Crystal, Space group, System, Method, Remark, Result, experiment
GeSb₂Se₂Te₂, "Cm, No. 8", "freestanding sheet, 1 layer", rVV10, -, average nearest-neighbor distance ⟨dNN⟩ 2.853 Å; z_max − z_min of the atomic positions 11.38 Å; a-axis lattice constant 4.179 Å; b lattice parameter 7.215 Å, -
In2Al3As5, C2, -, MACE-MPA-0 (machine-learned potential), -, isotropic shear modulus μ (Hill approximation) 27.30 GPa; E_VRH 72.10 GPa; maximum zone-centre vibrational frequency of the computational cell 335.4 cm^-1, -
TaMoS₄, "P6̄m2, No. 187", "niobium substitutional on molybdenum, 1 in 4", PBE+D3(BJ), doubtful, mean density of states in a window of roughly ±0.4 eV centred on EF 0.450 states/eV per atom, -
(101̄0)-oriented Cd₃MgZn₂O₆ surface, "P31m, No. 157", 5.1 Å film, r2SCAN+D4, -, valence band maximum below the vacuum level 6.00 eV, -
BaSr, Cmmm, "(010) surface, 13.4 Å film", PBEsol, -, vacuum work function 2.60 eV, -
(110)-oriented SC16 gallium(III) arsenide surface, -, 9.7 Å film, WC, -, valence band maximum below the vacuum level 4.63 eV, GaAs (F-43m): ionisation energy 5.56 eV ((110) face)
1T-platinum diselenide, "P3̄m1, No. 164", "freestanding sheet, 1 layer", r2SCAN, -, CBM depth below vacuum 4.40 eV, -
Nb₂W₂S₅Se₃, "P3m1, No. 156", -, GFN1-xTB (tight binding), -, mean density of states in a window of roughly ±0.4 eV centred on EF 0.527 states/eV per atom, -
InSb (indium(III) antimonide), -, "(100)-oriented slab, about 8 Å thick, with As for the outermost Sb", PBE, -, mean density of states in a window of roughly ±0.2 eV centred on EF 0.501 states/eV per atom, -
Sc₉B₃In₂Sn, "P3̄m1, No. 164", -, PW91, -, volume 20.4 A^3/atom, -
(010)-oriented HfW₂TiO₈ surface, "Cmmm, No. 65", 6.9 Å film, PET-MAD-S 1.6 (machine-learned potential), -, surface energy γ 1.08 J/m², -
(101̄0)-oriented 3R-LaCuO₂ surface, -, 7.8 Å film, r2SCAN+D4, -, vacuum work function 3.74 eV, -
Na₂CaOF₂, "P4/mmm, No. 123", "cadmium substitutional on sodium, 1 in 8", WC, -, computed largest spacing between adjacent energy levels near the Fermi level 1.792 eV; computed occupied-unoccupied gap 0.000 eV, -
VW₂N₃, "Amm2, No. 38", "neutral nitrogen vacancy (next to 4 V and 2 W), 30-atom cell, from the pure elements", PET-MAD-S 1.6 (machine-learned potential), -, energy of formation 2.05 eV, -
NaMnH4, Cmmm, "(010) surface, 10.2 Å film", PBE, -, net magnetization 0.48 Bohr magnetons per atom, -
Si₄Ge₃C, "Pm, No. 6", -, PET-OMAD-S (machine-learned potential), -, volume 18.1 A^3/atom, -
WMoTe4, -, "Sb substituting for Te (site 2 of 4) in a sheet, 1 in 24", r2SCAN, -, mean density of states in a window of roughly ±0.4 eV centred on EF 0.232 states/eV per atom, -
Fe3Co2Ni, Cmmm, "(010) surface, 11.7 Å film", r2SCAN+rVV10, -, net magnetization 2.24 Bohr magnetons per atom, -
Si₅C₂Ge₃, "C2, No. 5", "phosphorus substitutional on germanium (site 1 of 2), 1 in 9", PBE+D3(BJ), doubtful: it includes the strain energy of another functional's geometry, substitution energy 0.46 eV, -
TaCo₃, -, "(0001)-oriented slab, about 10 Å thick", r2SCAN, -, vacuum work function 4.87 eV, -
GaAlN2, P-4m2, "(100) surface, 7.9 Å film", PBEsol, -, surface energy γ 2.18 J/m², -
Cd₅SeTe₄, "Cm, No. 8", -, Stillinger-Weber (force field), -, volume 32.7 A^3/atom, -
epsilon-molybdic oxide, -, "freestanding sheet, 2 layers", rev-vdW-DF2, -, CBM depth below vacuum 6.99 eV, MoO3 (Pnma): electron affinity 6.4 eV
GeCrTe₃, "R3̄, No. 148", "freestanding sheet, 1 layer", PBE+D3(BJ), -, maximum spin magnetic moment on a single atom 2.818 μB, -